DFT results

TeSe3 (Fmmm, orthorhombic) by r²SCAN => formation energy from the elements 0.20 eV per atom
LaCa3Ge8 (P-4m2, tetragonal), +1% equibiaxial strain in (100), other strain components zero by PBE => density of states within about 0.4 eV of the Fermi energy 0.350 states/eV per atom, E_strain 1.607 meV atom⁻¹, average in-plane stress (σ_xx + σ_yy)/2 (tensile > 0) 1.196 GPa
CuCo2InO4 (C2/m), +1% biaxial strain in the (001) plane by PET-OMat-S (machine-learned potential) => atomic volume 11.1 Å³ per atom
Sn2ZrBa3O9 (P4/mmm, tetragonal), +0.5% uniaxial deformation along [001] by PBEsol => atomic volume 14.4 Å³ per atom
MgHg4SeTe4 (R3m, rhombohedral) by revPBE+D3(BJ) => calculated VBM–CBM gap 0.00 eV
SiO2 (Cc, monoclinic), -3.6% uniaxial deformation along [010] by r²SCAN (remark: doubtful) => direction-averaged hole mass m_h (harmonic mean) 2.566 m0
BiLiO3 (R-3, rhombohedral), at the lattice parameters of LiNbO3 by LDA => calculated VBM–CBM gap 1.61 eV; vs experiment: unstrained BiLiO3 (Pccn): optical gap 1.8 eV (diffuse reflectance)
AlGa6P2As5 (Cm, monoclinic) by PBE => lattice parameter a 17.47 angstrom, lattice constant b 4.017 angstrom, lattice parameter c 9.824 angstrom, mass density 4.579 g/cc, mean nearest-neighbour (NN) spacing 2.435 angstrom, conventional unit-cell parameter β 111.9 degrees
Bi4OSe5, ultrathin sheet by PBE0@PBE => calculated minimum vertical band gap 2.461 eV
L10 FePt (P4/mmm, tetragonal), under 3 GPa pressure by r²SCAN => density of states within about 0.4 eV of the Fermi energy 0.685 states/eV per atom, maximum local spin moment 3.230 μB; vs experiment: FePt (P4/mmm): ordered moment 2.8 μB (for Fe, by neutron diffraction, on a bulk sample)
NbFeSb (F-43m) by r²SCAN (remark: without LO-TO splitting) => highest Γ-point phonon frequency 266 cm^-1
TiZr2HfO8 (P-42m, tetragonal), under biaxial strain of +1.5% in the (001) plane by PET-OMat-S+D3(BJ) (machine-learned potential) => E_strain 5.941 meV atom⁻¹, average in-plane stress (σ_xx + σ_yy)/2 (tensile > 0) 5.678 GPa